First-principles data

MACE-MPA-0 (machine-learned potential) gives ordered Sn0.5Ge0.5Pb2 (space group P3m1) a volume per atom of 38 Å3/atom.
rVV10 predicts that C (space group R-3m) (+1% uniaxial strain along [11-20]) has a volume per atom of 9 Å3/atom. Experimentally, unstrained C (Fd-3m) has a volume of 5.67 Å³/atom (diffraction).
PET-OMat-S (machine-learned potential) predicts that CeLaFe2Si2 (space group P4mm) has a volume per atom of 19 Å3/atom.
PET-OMat-S (machine-learned potential) predicts that VZrTiN3 (space group P3m1) has a volume per atom of 10 Å3/atom.
PET-OMat-S (machine-learned potential) gives Al6SbAs5 (space group P3m1) a volume per atom of 25 Å3/atom.
DFT-PBEsol predicts that Ga3V3N8 (space group P-6) has a volume per atom of 13 Å3/atom.
optB88-vdW predicts that W2MoSi6 (space group C222) has a volume per atom of 14 Å3/atom.
DFT (r2SCAN) predicts that HfTa2Nb2Ge5 (space group R3m) has a volume per atom of 18 Å3/atom.
DFT-PBE gives Ti3Nb2C2N3 (space group R3m) a volume per atom of 10 Å3/atom.
PET-MAD-S 1.6 (machine-learned potential) gives SiTi (space group Fm-3m) (-0.5% biaxial strain in the (001) plane) a volume per atom of 16 Å3/atom.
DFT (r2SCAN) gives Ta3Nb5P8 (space group P3m1) a volume per atom of 16 Å3/atom.
DFT-PBEsol predicts that PbCoOSe (space group Cmcm) has a volume per atom of 18 Å3/atom.
SevenNet-l3i5+D3(BJ) (machine-learned potential) gives AuTeI (space group P21/c) (-1.5% biaxial strain in the (010) plane) (remark: doubtful: it relaxed to a cell whose proportions differ from the given one's by over 8%) a volume per atom of 30 Å3/atom. Experimentally, unstrained AuTeI (P21/c) has a volume of 32.36 Å³/atom (diffraction).
SevenNet-0 (machine-learned potential) predicts that Au3Ag3Sn2 (space group Pmm2) (at 5 GPa) has a volume per atom of 19 Å3/atom.
PBE+D3(BJ) predicts that monoclinic InSe (space group C2/m) has a volume per atom of 26 Å3/atom.
DFT-PBE gives LaNaTi2O6 (space group P4/mmm) a volume per atom of 12 Å3/atom.
DFT (r2SCAN) gives FeAl (space group Pm-3m) a volume per atom of 12 Å3/atom. When it is measured, the volume is 12.32 Å³/atom (diffraction).
DFT-PBEsol gives WNiSi (space group Amm2) (at 3 GPa) a volume per atom of 12 Å3/atom.
DFT-PBE predicts that ordered Sn0.5Si0.5O2 (space group Cc) (-0.5% uniaxial strain along [100]) has a volume per atom of 21 Å3/atom.
DFT-PBE gives Co3PdSiGe (space group Pm) a volume per atom of 12 Å3/atom.
DFT-PBE gives bcc Fe a volume per atom of 11 Å3/atom. Experimentally, it has a volume of 11.84 Å³/atom (diffraction).
PBE+D3(BJ) predicts that PbGeP2 (space group P3m1) (-2.4% biaxial strain in the (0001) plane) has a volume per atom of 26 Å3/atom.
PET-OMAD-S (machine-learned potential) gives Ta (space group Im-3m) (at 5 GPa) a volume per atom of 17 Å3/atom. In experiments on Ta (Im-3m) at ambient pressure, the volume is 18.06 Å³/atom (diffraction).
RPBE+SOC gives CuAl3 (space group P4/mmm) a volume per atom of 15 Å3/atom.